Calculated properties

When K₈LiAlP₄ [C2/m, #12] (under biaxial strain of +0.5% in the (010) plane) is calculated with PBE, the lattice parameter along the a axis is 18.34 angstrom, the cell length b is 5.680 angstrom, the unit-cell parameter c is 9.966 angstrom, the ρ_calc is 1.527 g cm⁻³, the mean nearest-neighbour (NN) spacing is 2.845 angstrom and the minimum first-shell distance around P is 2.202 angstrom.
We ran r2SCAN on K₂PbClF₆ [Fm-3m, #225] (P = 1 GPa) and found that its lattice parameter along the a axis is 9.349 angstrom, its ρ_calc is 3.535 g cm⁻³, its mean nearest-neighbour (NN) spacing is 2.375 angstrom, its minimum first-shell distance around K is 3.316 angstrom, its d_max from K to its first coordination shell is 3.316 angstrom and its dilatation ΔV/V is -4.196 %.
We ran PBE on Pb₈Cd₂S₅Te₅ [Cm, #8] (uniaxially strained by -1% along [100]) and found that its lattice parameter along the a axis is 31.51 angstrom, its cell length b is 4.395 angstrom, its unit-cell parameter c is 9.083 angstrom, its ρ_calc is 7.181 g cm⁻³, its mean nearest-neighbour (NN) spacing is 2.873 angstrom and its minimum first-shell distance around Cd is 2.617 angstrom.
When Ga₆AlInP₈ [Pm, #6] (uniaxially strained by +1.6% along [010]) is calculated with PBE, the lattice parameter along the a axis is 6.774 angstrom, the cell length b is 3.996 angstrom, the unit-cell parameter c is 13.03 angstrom, the ρ_calc is 3.866 g cm⁻³, the mean nearest-neighbour (NN) spacing is 2.390 angstrom and the minimum first-shell distance around In is 2.513 angstrom.
When ZrCl₄ [P2/c, #13] is calculated with r2SCAN+D3(BJ), the lattice parameter along the a axis is 6.311 angstrom, the cell length b is 7.352 angstrom, the unit-cell parameter c is 6.220 angstrom, the ρ_calc is 2.837 g cm⁻³, the mean nearest-neighbour (NN) spacing is 2.393 angstrom and the conventional unit cell angle β is 109.1 degrees. In experiments on it, a = 6.361, b = 7.407, c = 6.256 Å (X-ray diffraction, on the paper's own axes) and the density is 2.8 g/cm³ (298 K).
When Ga₈Te₂Se₃S₃ [P3m1, #156] is calculated with PBE+D3(BJ), the lattice parameter along the a axis is 3.791 angstrom, the unit-cell parameter c is 31.62 angstrom, the ρ_calc is 4.836 g cm⁻³ and the mean nearest-neighbour (NN) spacing is 2.455 angstrom.
When Na₂NiSi₂O₆ [Fdd2, #43] is calculated with PBE+U, the lattice parameter along the a axis is 7.174 angstrom, the cell length b is 22.19 angstrom and the unit-cell parameter c is 7.310 angstrom.
We ran PBE on NbZrCrN3 [I4mm] (-1% biaxial strain in the (001) plane) and found that its lattice parameter along the a axis is 3.111 angstrom, its unit-cell parameter c is 13.29 angstrom, its ρ_calc is 7.181 g cm⁻³, its mean nearest-neighbour (NN) spacing is 2.091 angstrom, its minimum first-shell distance around Zr is 2.115 angstrom and its d_max from Zr to its first coordination shell is 2.347 angstrom.
When YGa₂ [P6/mmm, #191] is calculated with PBEsol, the lattice parameter along the a axis is 4.161 angstrom, the unit-cell parameter c is 4.045 angstrom, the ρ_calc is 6.252 g cm⁻³ and the mean nearest-neighbour (NN) spacing is 2.648 angstrom. When it is measured, a = 4.2, c = 4.1 Å.
We ran PBEsol on Be4La2YScO10 [P1] (-2% uniaxial strain along [001]) and found that its lattice parameter along the a axis is 5.146 angstrom, its cell length b is 5.194 angstrom, its unit-cell parameter c is 7.090 angstrom, its ρ_calc is 5.333 g cm⁻³, its mean nearest-neighbour (NN) spacing is 1.753 angstrom and its minimum first-shell distance around O is 1.583 angstrom.
We ran r2SCAN on InAl2BP4 [P3m1] (-0.75% uniaxial strain along [0001]) and found that its lattice parameter along the a axis is 3.780 angstrom, its unit-cell parameter c is 12.59 angstrom, its ρ_calc is 3.236 g cm⁻³, its mean nearest-neighbour (NN) spacing is 2.249 angstrom, its minimum first-shell distance around Al is 2.325 angstrom and its d_max from Al to its first coordination shell is 2.368 angstrom.
We ran r2SCAN on SiO2 [C2/c] and found that its lattice parameter along the a axis is 8.938 angstrom, its cell length b is 4.851 angstrom, its unit-cell parameter c is 8.673 angstrom, its ρ_calc is 2.304 g cm⁻³, its mean nearest-neighbour (NN) spacing is 1.607 angstrom and its conventional unit cell angle β is 112.9 degrees. As measured, SiO2 (amorphous, fused quartz glass) has a density of 2.2 g/cm³ (293 K).
We ran PBE on Ce₂Al₂GeSi [Imm2, #44] (uniaxially strained by -2% along [001]) and found that its lattice parameter along the a axis is 4.249 angstrom, its cell length b is 4.271 angstrom, its unit-cell parameter c is 14.43 angstrom, its ρ_calc is 5.515 g cm⁻³, its mean nearest-neighbour (NN) spacing is 2.670 angstrom and its minimum first-shell distance around Al is 2.400 angstrom.
When PbZnO2 [P4mm] (-1.2% uniaxial strain along [110]) is calculated with rev-vdW-DF2, the lattice parameter along the a axis is 3.988 angstrom, the unit-cell parameter c is 4.117 angstrom, the ρ_calc is 7.725 g cm⁻³, the mean nearest-neighbour (NN) spacing is 2.111 angstrom, the minimum first-shell distance around O is 2.026 angstrom and the d_max from O to its first coordination shell is 2.026 angstrom.
We ran r2SCAN+D3(BJ) on SnPtS₂Se₂ [P3m1, #156] (uniaxially strained by -1.2% along [1-100]) and found that its lattice parameter along the a axis is 3.649 angstrom, its unit-cell parameter c is 23.21 angstrom, its ρ_calc is 6.598 g cm⁻³, its mean nearest-neighbour (NN) spacing is 2.518 angstrom, its minimum first-shell distance around Sn is 2.557 angstrom and its d_max from Sn to its first coordination shell is 2.673 angstrom.
When a 2D form of ordered InSe₀.₅S₀.₅ (uniaxial Δa/a_0 = +2.4%, with a the shortest lattice vector) is calculated with PBE, the lattice parameter along the a axis is 4.084 angstrom, the cell length b is 20.56 angstrom, the mean nearest-neighbour (NN) spacing is 2.593 angstrom, the distance between the outermost atomic planes is 5.469 angstrom, the minimum first-shell distance around Se is 2.661 angstrom and the d_max from Se to its first coordination shell is 2.679 angstrom.
We ran PBEsol on HfVO₄ [Cmmm, #65] (uniaxially strained by +0.8% along [100]) and found that its lattice parameter along the a axis is 6.580 angstrom, its cell length b is 6.595 angstrom, its unit-cell parameter c is 3.067 angstrom, its ρ_calc is 7.321 g cm⁻³, its mean nearest-neighbour (NN) spacing is 1.957 angstrom and its minimum first-shell distance around O is 1.927 angstrom.
When Nb2W2SSe7 [Pm] (+2% biaxial strain in the (001) plane) is calculated with PBE+D3(BJ), the lattice parameter along the a axis is 5.893 angstrom, the cell length b is 3.406 angstrom, the unit-cell parameter c is 12.44 angstrom, the ρ_calc is 7.570 g cm⁻³, the mean nearest-neighbour (NN) spacing is 2.523 angstrom and the minimum first-shell distance around Se is 2.539 angstrom.
When W₃CrO₁₂ [Cm, #8] (P = 5 GPa) is calculated with r2SCAN, the lattice parameter along the a axis is 10.50 angstrom, the cell length b is 10.54 angstrom, the unit-cell parameter c is 3.845 angstrom, the ρ_calc is 6.207 g cm⁻³, the mean nearest-neighbour (NN) spacing is 1.756 angstrom and the mean bond length between the Cr site and its 6 nearest neighbours is 1.863 angstrom.
We ran PBEsol on NaIO₂F₂ [Cmcm, #63] and found that its lattice parameter along the a axis is 7.080 angstrom, its cell length b is 7.354 angstrom, its unit-cell parameter c is 7.168 angstrom, its ρ_calc is 3.913 g cm⁻³, its mean nearest-neighbour (NN) spacing is 1.973 angstrom and its minimum first-shell distance around Na is 2.342 angstrom. As measured, NaIO2F2 (Cmcm) has a = 6.929 Å (on the paper's own axes).
When TaNbO₅ [Pmn2₁, #31] (uniaxially strained by +1% along [010]) is calculated with LDA, the lattice parameter along the a axis is 3.807 angstrom, the cell length b is 3.906 angstrom, the unit-cell parameter c is 12.87 angstrom, the ρ_calc is 6.141 g cm⁻³, the mean nearest-neighbour (NN) spacing is 1.878 angstrom and the minimum first-shell distance around Nb is 1.801 angstrom.
We ran PBEsol on C14 HfAl₂ and found that its lattice parameter along the a axis is 5.209 angstrom, its unit-cell parameter c is 8.641 angstrom, its ρ_calc is 7.604 g cm⁻³, its mean nearest-neighbour (NN) spacing is 2.732 angstrom, its minimum first-shell distance around Al is 2.541 angstrom and its d_max from Al to its first coordination shell is 2.668 angstrom. Experimentally, it has a = 5.241, c = 8.674 Å (powder X-ray diffraction) and a density of 7.532 g/cm³ (X-ray).
We ran PBE+U on SnV₃O₄F₆ [Fm-3m, #225] and found that its lattice parameter along the a axis is 10.43 angstrom.
When CsPbI₃ [I4/mcm, #140] is calculated with PBEsol, the lattice parameter along the a axis is 8.612 angstrom, the unit-cell parameter c is 12.69 angstrom, the ρ_calc is 5.086 g cm⁻³, the mean nearest-neighbour (NN) spacing is 3.302 angstrom, the minimum first-shell distance around I is 3.156 angstrom and the d_max from I to its first coordination shell is 3.173 angstrom.